Simulation summary

Compound  Symmetry  Case  Method  Remark  Result  observed
lanthanum yttrium thallium sulfide LaYTl₂S₄  P2/m, #10  Cl(S) center (next to 2 La, 3 Tl and 1 Y), 1 in 16  r2SCAN meta-GGA  -  a 7.175 Å; length of lattice vector b 4.123 Å; lattice parameter c 7.939 Å; mean dopant–neighbour distance over the 6 closest atoms 3.203 Å; ΔV_atom/V_atom 0.760 %  -
Zn3S2Se  Cmc21  In substituting for Zn (site 3 of 3), 8.33% In  DFT (PBEsol)  -  a 3.909 Å; length of lattice vector b 20.19 Å; lattice parameter c 6.372 Å; mean dopant–neighbour distance over the 4 closest atoms 2.613 Å; ΔV_atom/V_atom 3.634 %  -
barium magnesium ruthenium oxide Ba₂MgRuO₆  Fm3̄m, #225  Mn(Ru) center, 1 in 4  r2SCAN meta-GGA  not the ground state  a 8.031 Å; mean dopant–neighbour distance over the 6 closest atoms 1.927 Å; ΔV_atom/V_atom -0.898 %  -
Ca4SnTe5  I4/mmm  -  r2SCAN meta-GGA  -  a 4.511 Å; lattice parameter c 32.07 Å; theoretical density 4.668 g/cm3; average nearest-neighbor distance 3.189 Å; Sn–neighbour distance averaged over the 6 closest atoms 3.197 Å  -
4H-zinc monosulfide  -  W(Zn) center (site 1 of 2), 1 in 16  HSE06 hybrid DFT  -  a 3.842 Å; lattice parameter c 12.56 Å; mean dopant–neighbour distance over the 4 closest atoms 2.345 Å; ΔV_atom/V_atom 0.479 %  -
Sc₂Pd₅Au₅ intermetallic  C2/m, #12  Cu(Au) center (next to 4 Au, 6 Pd and 2 Sc), 1 in 15  r2SCAN meta-GGA  -  a 12.26 Å; length of lattice vector b 3.949 Å; lattice parameter c 9.081 Å; mean dopant–neighbour distance over the 12 closest atoms 2.821 Å; ΔV_atom/V_atom -0.866 %  -
SmTl intermetallic  Pm3̄m, #221  -  DFT (PBEsol)  -  a 3.875 Å  a = 3.83 Å (diffraction)
indium gallium oxide InGaO₃  P6₁, #169  -  r2SCAN meta-GGA  -  a 6.006 Å; lattice parameter c 15.22 Å; theoretical density 4.872 g/cm3; average nearest-neighbor distance 1.887 Å; In–neighbour distance averaged over the 5 closest atoms 2.133 Å  -
MnFeCo₂ intermetallic  P4/mmm, #123  Ru(Fe) center, 1 in 8  r2SCAN meta-GGA  -  a 4.039 Å; lattice parameter c 2.852 Å; mean dopant–neighbour distance over the 8 closest atoms 2.488 Å; ΔV_atom/V_atom 1.309 %  -
Ta2VFe  Fm-3m  -  r2SCAN meta-GGA  -  a 6.160 Å; theoretical density 13.32 g/cm3; average nearest-neighbor distance 2.667 Å; shortest interatomic distance d_min 2.667 Å  -
zinc chromium aluminum selenide Zn₂Cr₃AlSe₈  R3̄m, #166  -  r2SCAN meta-GGA  -  a 7.462 Å; lattice parameter c 18.26 Å  -
BaAu₂Sn intermetallic  R3̄m, #166  Cu(Au) center, 1 in 16  r2SCAN meta-GGA  -  a 4.762 Å; lattice parameter c 16.98 Å; mean dopant–neighbour distance over the 10 closest atoms 3.101 Å; ΔV_atom/V_atom -0.522 %  -
IrCo₈Ni₃ intermetallic  P3m1, #156  -  r2SCAN meta-GGA  -  a 2.526 Å; lattice parameter c 24.18 Å  -
La₉AlSn₂ intermetallic  P4/mmm, #123  As(Sn) center, 1 in 4  r2SCAN meta-GGA  -  a 4.991 Å; lattice parameter c 15.00 Å; mean dopant–neighbour distance over the 12 closest atoms 3.474 Å; ΔV_atom/V_atom -2.048 %  -
Ga7P3As4  R3  -  r2SCAN meta-GGA  -  a 10.42 Å; lattice parameter c 9.651 Å  -
zinc tin antimonide  I4̄2d, #122  Mn(Sn) center, 10% Mn  r2SCAN meta-GGA  -  a 6.291 Å; lattice parameter c 12.60 Å; mean dopant–neighbour distance over the 4 closest atoms 2.693 Å; ΔV_atom/V_atom -1.189 %  -
V₃Ru₃Ga₂ intermetallic  R3m, #160  -  r2SCAN meta-GGA  -  a 4.227 Å; lattice parameter c 20.73 Å; theoretical density 9.249 g/cm3; average nearest-neighbor distance 2.564 Å; shortest interatomic distance d_min 2.545 Å  -
wolframite-type gallium orthotantalate  -  Re(Ta) center, 1 in 4  HSE06 hybrid DFT  -  a 4.575 Å; length of lattice vector b 5.549 Å; lattice parameter c 4.986 Å; mean dopant–neighbour distance over the 6 closest atoms 1.964 Å; ΔV_atom/V_atom -0.411 %  -
indium sulfide In₃S₄  I4₁/amd, #141  -  r2SCAN meta-GGA  -  a 7.810 Å; lattice parameter c 11.05 Å  -
Ir₂Co₃Ag intermetallic  P3m1, #156  -  DFT (PBEsol)  -  a 2.651 Å; lattice parameter c 12.76 Å; theoretical density 14.31 g/cm3; average nearest-neighbor distance 2.525 Å; shortest interatomic distance d_min 2.437 Å  -
ruthenium copper oxide Ru₄Cu₃O₁₂  Im3̄, #204  N(O) center, 1 in 24  r2SCAN meta-GGA  -  a 7.305 Å; mean dopant–neighbour distance over the 3 closest atoms 1.861 Å; ΔV_atom/V_atom -0.004 %  -
AuCu2Sn3  P63/mmc  Sb substituting for Sn (next to 3 Au and 3 Cu), 1 in 18  DFT (PBEsol)  -  a 4.193 Å; lattice parameter c 15.52 Å; mean dopant–neighbour distance over the 6 closest atoms 2.765 Å; ΔV_atom/V_atom 0.281 %  -
PdCuZnAl  F-43m  -  r2SCAN meta-GGA  -  a 5.991 Å; theoretical density 8.101 g/cm3; average nearest-neighbor distance 2.594 Å; shortest interatomic distance d_min 2.594 Å  -
YMnGe  Pnma  -  DFT (PBEsol)  -  a 6.945 Å; length of lattice vector b 4.081 Å; lattice parameter c 7.815 Å  a = 7.043, b = 4.107, c = 8.17 Å (diffraction, on the paper's own axes)
CuAl2-type Ta₂Ni  I4/mcm, #140  In(Ni) center, 1 in 8  r2SCAN meta-GGA  -  a 6.262 Å; lattice parameter c 4.877 Å; mean dopant–neighbour distance over the 10 closest atoms 2.718 Å; ΔV_atom/V_atom 3.101 %  -
CaYCuSTe₂  Cmcm, #63  Na(Ca) center, 1 in 6  r2SCAN meta-GGA  -  a 4.115 Å; length of lattice vector b 14.06 Å; lattice parameter c 10.47 Å; mean dopant–neighbour distance over the 2 closest atoms 2.984 Å; ΔV_atom/V_atom 0.026 %  -
Ga2Al2PAs3  Pmm2  Te substituting for As (site 1 of 2), 1 in 12  r2SCAN meta-GGA  -  a 4.005 Å; length of lattice vector b 7.982 Å; lattice parameter c 5.644 Å; mean dopant–neighbour distance over the 4 closest atoms 2.697 Å; ΔV_atom/V_atom 1.642 %  -
SrCuCrAs2  I-4m2  Zr substituting for Sr, 1 in 5  r2SCAN meta-GGA  -  a 4.005 Å; lattice parameter c 12.22 Å; mean dopant–neighbour distance over the 8 closest atoms 3.171 Å; ΔV_atom/V_atom -4.504 %  -
Ca₂NiTe₄O₁₀Cl₂  P1̄, #2  Bi(Te) center (4-fold site), 1 in 8  HSE06 hybrid DFT  -  a 5.437 Å; length of lattice vector b 7.303 Å; lattice parameter c 8.825 Å; mean dopant–neighbour distance over the 4 closest atoms 2.227 Å; ΔV_atom/V_atom 0.380 %  -
zirconium vanadium antimonide ZrVSb  -  slab model of the (100) surface, about 8 Å thick (on the ordered crystal's own axes)  DFT (PBEsol)  -  a 3.986 Å; length of lattice vector b 14.33 Å; average nearest-neighbor distance 2.711 Å; z_max − z_min of the atomic positions 6.656 Å  -
Fe₃CoNi₄ intermetallic  R3m, #160  -  DFT (PBEsol)  -  a 2.454 Å; lattice parameter c 48.51 Å  -
Ta4RhCo  P4/mcc  Fe substituting for Co, 1 in 4  r2SCAN meta-GGA  -  a 6.171 Å; lattice parameter c 5.089 Å; mean dopant–neighbour distance over the 10 closest atoms 2.577 Å; ΔV_atom/V_atom 0.102 %  -